At the SCAN level, MnFePtNi$_{9}$ (Amm2) shows a density of states N(E) averaged over approximately E$_{F}$ ± 0.4 eV of 0.802 states/eV per atom, a degree of spin polarisation around E$_{F}$ of -56.49 % and a highest spin magnetic moment among all atomic sites of 3.634 μB.
At the r2SCAN meta-GGA level, fluorine replacing nitrogen ($\mathrm{F_{N}}$) in Nb$_{2}$Cr$_{2}$CN (P4mm) (1-in-4 replacement) shows a density of states N(E) averaged over approximately E$_{F}$ ± 0.4 eV of 0.451 states/eV per atom.
At the DFT-LDA level, the (001) surface plane of B20 manganese silicide (6.7 Å slab) shows a total magnetic moment per atom of 0.80 μB per atom.
At the GGA-PBEsol level, Pb$_{2}$SnSeTe$_{2}$ (Imm2) shows a heat of formation of -0.39 eV atom⁻¹.
At the GGA-PBEsol level, tin replacing titanium ($\mathrm{Sn_{Ti}}$) in tetragonal strontium titanium oxide (1-in-8 replacement) shows a calculated largest gap near E$_{F}$ of 2.001 eV and a calculated gap between the highest occupied and lowest unoccupied levels of 2.001 eV. Experimentally, SrTiO3 (perovskite, I4/mcm) has a band gap of 3.25 eV (single crystal, 8 K, time-gated photoluminescence).
At the r2SCAN meta-GGA level, SrAlGe (P$\bar{6}$m2) shows a lattice constant a of 4.297 Å, a cell length c of 4.780 Å, a crystallographic density D$_{x}$ of 4.067 g/cc, a mean nearest-neighbour distance of 2.802 Å and an average distance d$_{avg}$ from Al to the 3 nearest atoms of 2.481 Å. In the lab, SrAlGe (P-6m2) shows a = 4.294, c = 4.744 Å (X-ray diffraction).
According to GGA-PBE, a (11$\bar{2}$0)-oriented film of ZnSe (zinc monoselenide) (≈8 Å thick, Se → Te substitution at the outermost Se sites) has a mean nearest-neighbour distance of 2.490 Å, a thickness t measured between outermost atomic centres of 6.920 Å and a substituent–host nearest-neighbor distance in the film of 2.577 Å.
At the GGA-PBEsol level, NbTi$_{3}$Si$_{4}$ (Pmmm) shows a lattice constant a of 3.553 Å, a b lattice parameter of 4.320 Å and a cell length c of 7.570 Å.
At the optB88-vdW level, a neutral molybdenum-site vacancy ($\mathrm{V_{Mo}}$) (next to 6 Se) in MoSSe (P$\bar{6}$m2) (pure-element reservoirs, 24-atom supercell) (remark: doubtful: it includes the strain energy of another functional's geometry) shows an E$_{form}$ of 4.64 eV.
According to DFT-LDA, the (11$\bar{2}$0) surface plane of Si$_{2}$CGe (P3m1) (5.1 Å slab) has an E$_{vac}$ − E$_{F}$ of 5.17 eV.
According to GGA-PBEsol, the (110) surface of chalcopyrite LiInTe2 (I-42d) (13.8 Å film) has a conduction band minimum below the vacuum level of 4.06 eV.
At the PET-MAD-S 1.6 (machine-learned potential) level, Mg2SnSiN4 (I-4) shows a heat of formation of -0.91 eV atom⁻¹.